DFT results

TiZr2V (F-43m)
functional: PBEsol
remark: without LO-TO splitting
highest optical phonon frequency at Γ: 207 cm^-1

SiGe9 (I-4m2, no. 119), +0.8% uniaxial strain along [110]
functional: Tersoff (force field)
remark: without LO-TO splitting
highest optical phonon frequency at Γ: 431 cm^-1

pyrite-type platinum diphosphide
functional: PBEsol
remark: without LO-TO splitting
highest optical phonon frequency at Γ: 493 cm^-1

Al8As5Sb3 (R3m)
functional: PBEsol
remark: without LO-TO splitting
highest optical phonon frequency at Γ: 373 cm^-1

CuCNSe (P63mc)
functional: r2SCAN
remark: without LO-TO splitting
highest optical phonon frequency at Γ: 2223 cm^-1

CoSi (Pnma), +1% uniaxial strain along [010], other dimensions held
functional: GFN1-xTB (tight binding)
remark: doubtful: it relaxed to a cell whose proportions differ from the given one's by over 8%; without LO-TO splitting
highest optical phonon frequency at Γ: 401 cm^-1
experiment: unstrained CoSi (B20 cubic, P213): highest zone-centre phonon = 423.4 cm⁻¹ (single crystal, 40 K, inelastic neutron scattering)

Heusler AlCo2Ta, -1.5% biaxial strain in the (001) plane
functional: PBEsol
remark: without LO-TO splitting
highest optical phonon frequency at Γ: 337 cm^-1

Ge2TiNbO6 (R3, no. 146)
functional: r2SCAN+rVV10
remark: without LO-TO splitting
highest optical phonon frequency at Γ: 687 cm^-1

hexagonal Mn3Ge, -1.2% biaxial strain in the (11-20) plane
functional: PET-OMat-S (machine-learned potential)
remark: without LO-TO splitting
highest optical phonon frequency at Γ: 322 cm^-1

Al2ScB2N5 (Imm2, no. 44)
functional: r2SCAN
remark: without LO-TO splitting
highest optical phonon frequency at Γ: 944 cm^-1

NbInMg2O6 (R3, no. 146), on the lattice of Mg2LaNbO6
functional: PBEsol
remark: without LO-TO splitting
highest optical phonon frequency at Γ: 701 cm^-1

Zn2HgCdS4 (P-42m, no. 111)
functional: r2SCAN
remark: without LO-TO splitting
highest optical phonon frequency at Γ: 306 cm^-1

SnTi2S5Se (P3m1, no. 156), on the lattice of Hf2SnS5Se
functional: rVV10
remark: without LO-TO splitting
highest optical phonon frequency at Γ: 328 cm^-1

Sn8PtIn3 (Pm-3m, no. 221)
functional: PBEsol
remark: without LO-TO splitting
highest optical phonon frequency at Γ: 141 cm^-1

Al2RuTi (F-43m, no. 216), at 4 GPa
functional: PBEsol
remark: without LO-TO splitting
highest optical phonon frequency at Γ: 393 cm^-1

Bi2O2BrI (P4mm)
functional: r2SCAN+D3(BJ)
remark: without LO-TO splitting
highest optical phonon frequency at Γ: 462 cm^-1